| crystal | symmetry | system | lab value | method | remark | result |
|---|---|---|---|---|---|---|
| khatyrkite (Al2Cu) | - | - | - | HSE | - | average DOS within approximately ±0.4 eV of the Fermi level 0.278 states/eV per atom |
| BaIrIn2 | Cmcm | - | volume 25.71 Å³/atom (diffraction) | GGA-PBEsol | - | cell volume per atom 25.0 Å³/atom |
| hexagonal GST147 | - | Mo_Sb (site 2 of 2), 1 in 12 | GeSb4Te7 (amorphous): optical gap 0.5 eV (film, optical transmission) | r²SCAN+rVV10 | - | calculated width of the largest electronic gap close to EF 0.260 eV; calculated energy separation between the highest filled and lowest empty states 0.260 eV |
| MgCd2S3 | Immm | - | - | HSE | - | cell volume per atom 19.4 Å³/atom |
| CaBe2P2(11-20) | P-3m1 | 9.3 Å film | - | HSE | - | electron affinity χ 2.60 eV |
| Mo2CoNi | P4/mmm | neutral V_Ni, 32-atom cell | - | GGA-PBEsol | - | average DOS within approximately ±0.4 eV of the Fermi level 0.923 states/eV per atom; degree of spin polarisation around EF 2.39 %; total spin magnetic moment of the cell 1.657 μB; largest local spin magnetic moment μ_spin 0.234 μB |
| K2HF | R-3m | - | - | r²SCAN | - | effective mass of electrons 0.57 m_e |
| tantalum(II) oxide | Pm-3m | Mo_Ta, 1 in 12 | - | GGA-PBEsol | - | substitution energy E_sub 1.22 eV |
| Ta2Al(001) | I41/amd | 12.9 Å film | - | rev-vdW-DF2 | doubtful: it includes the strain energy of another functional's geometry | surface energy 2.31 J m-2 |
| RhCu7 | Fm-3m | neutral Cu_Rh, 32-atom cell | - | r²SCAN+SOC | - | average DOS within approximately ±0.4 eV of the Fermi level 0.377 states/eV per atom |
| RhCo4Ga5 | P4/mmm | - | - | r²SCAN | doubtful | lowest optical phonon frequency at Γ (imaginary shown as negative) 73.34 1/cm |
| Mg3Sc4Al | P4/mmm | (110) surface, 9.9 Å film | - | vdW-DF2 | - | average DOS within approximately ±0.2 eV of the Fermi level 1.402 states/eV per atom |
| Ni9CuSi2 | P4/mmm | neutral V_Ni (site 2 of 4), 48-atom cell, from the pure elements | - | GGA-PBEsol | - | E_f 1.59 eV |
| Ca2Mn2CuNiAs4 | I212121 | - | - | PBEsol+DMFT | - | largest long-lived d-shell local moment in the paramagnetic state 3.585 μB; largest unscreened (instantaneous) d-shell local moment 3.715 μB |
| U2O2Te(101) | I4/mmm | 11.1 Å film | - | PBEsol+SOC | - | largest local spin magnetic moment μ_spin 2.312 μB; maximum magnitude of the site-projected orbital moment 3.009 μB |
| Zn2SiGeAs4 | Ama2 | - | - | HSE | doubtful: it includes the strain energy of another functional's geometry | formation enthalpy -0.22 eV per atom |